Calculated properties

[HSE06@PBE] MgCdZn₂S₄(112̄0) (#156), 5.9 Å thick: calculated electronic band gap = 3.62 eV
[HSE06] tetradymite (Bi₂Te₂S), two-dimensional crystal, 1 ML: calculated electronic band gap = 1.46 eV [observed: bulk Bi2Te2S (R-3m): band gap 0.22 eV (polycrystal, from the Seebeck coefficient against temperature)]
[PBEsol] lanthanum lutetium oxide (#74): calculated electronic band gap = 3.58 eV [observed: LaLuO3 (Pnma): optical gap 5.6 eV (at an unstated temperature, on a single crystal)]
[PBE] TiSbSe2Te2 (Pm), sheet, 2 layers: calculated electronic band gap = 0.00 eV